| Formula | Symmetry | Case | observed | Theory | Remark | Result |
|---|---|---|---|---|---|---|
| Rb2CuCrCl6 | #164 | 120° spiral spin structure | - | HSE06 | - | maximum spin magnetic moment on a single atom 2.738 μ_B; total energy with respect to the solution started from parallel spins 1.105 meV per Cr atom |
| antifluorite K2ReCl6 | Fm-3m | - | ordered moment = 2.7 μB (for Re, neutron diffraction) | r²SCAN | not the ground state | maximum spin magnetic moment on a single atom 2.487 μ_B |
| HoSb2O4Cl | #123 | - | - | r2SCAN+SOC | - | maximum spin magnetic moment on a single atom 3.813 μ_B; magnitude of the largest atomic orbital magnetic moment 0.977 μ_B |
| Fe5CoPt4 | #65 | in the Fe5CoNi4 lattice | - | PBEsol | - | maximum spin magnetic moment on a single atom 2.338 μ_B |
| ScPtCo2 | P4/mmm | spins up-down-up-down | - | HSE06 | - | maximum spin magnetic moment on a single atom 1.770 μ_B |
| TiMoTaO6 | #163 | - | - | vdW-DF2 | - | maximum spin magnetic moment on a single atom 2.214 μ_B |
| Ce2LiCuO2S2 | #11 | - | - | PBEsol | - | maximum spin magnetic moment on a single atom 0.893 μ_B |
| MgV2O5 | #63 | +3.38% shear, axes [001] and [100] | - | PBEsol | - | maximum spin magnetic moment on a single atom 0.983 μ_B; energy difference ΔE with respect to the unstrained lattice 3.481 meV per atom; shear stress 2.618 GPa |
| Y2CoAgO6 | #148 | in the Y2CoCuO6 lattice | - | HSE06 | doubtful | maximum spin magnetic moment on a single atom 0.726 μ_B |
| ErSH | #187 | - | - | r²SCAN | - | maximum spin magnetic moment on a single atom 2.906 μ_B |
| Sr2CuF6 | Cmce | +1% uniaxial strain along [100] | - | HSE06 | - | maximum spin magnetic moment on a single atom 0.804 μ_B |
| ZnMn2TiO6 | #146 | (0001) biaxial strain, ε = +1.5% | - | r2SCAN+rVV10 | - | maximum spin magnetic moment on a single atom 4.156 μ_B; energy difference ΔE with respect to the unstrained lattice 5.329 meV per atom; average in-plane normal stress (+ tensile, − compressive) 5.606 GPa |
| FrCrS2 | R-3m | spins up-up-down-down | - | BLYP+U | - | maximum spin magnetic moment on a single atom 3.316 μ_B |
| Mg2CrTaN4 | #10 | +1.5% strain applied along the [100] axis | - | r²SCAN | - | maximum spin magnetic moment on a single atom 2.743 μ_B; energy difference ΔE with respect to the unstrained lattice 2.844 meV per atom; stress along the uniaxial loading direction (positive for tension) 6.261 GPa |
| MnC18N5H16O4 | #2 | +4.5% strain applied along the [001] axis | - | RS-DDH | - | maximum spin magnetic moment on a single atom 3.453 μ_B |
| Co2P2O7 | #14 | - | - | PBEsol | - | maximum spin magnetic moment on a single atom 2.611 μ_B |
| Sr2NiWO6 | #87 | +2% strain applied along the [001] axis | Sr2NiWO6 (I4/m): ordered moment = 1.9 μB (for Ni, give or take 0.2, at 1.5 K, by neutron diffraction, on a powder) | vdW-DF-cx | - | maximum spin magnetic moment on a single atom 1.563 μ_B |
| SrNiO3 | #221 | - | - | PBEsol | doubtful | maximum spin magnetic moment on a single atom 0.657 μ_B |
| Na6CrFeSi2C2O14 | #6 | - | - | r²SCAN | not the ground state | maximum spin magnetic moment on a single atom 4.011 μ_B |
| FeMn | #221 | - | - | LDA | doubtful: the result may owe much to the strain of another method's geometry | maximum spin magnetic moment on a single atom 1.739 μ_B |
| MnZnS2 | P3m1 | spins alternating (10-10) planes | - | PBEsol | - | maximum spin magnetic moment on a single atom 3.985 μ_B; ΔE vs. FM start -256.8 meV per Mn atom |
| RbCr5S8 | #12 | - | - | revTPSS | - | maximum spin magnetic moment on a single atom 2.971 μ_B |
| Cs2LiCrBr6 | P-3m1 | spins up-up-down | - | PBE0 | - | maximum spin magnetic moment on a single atom 3.015 μ_B; total energy with respect to the solution started from parallel spins -0.304 meV per Cr atom |
| MgBeMn2Te4 | #8 | +1.5% strain applied along the [010] axis | - | r2SCAN50 | - | maximum spin magnetic moment on a single atom 4.657 μ_B |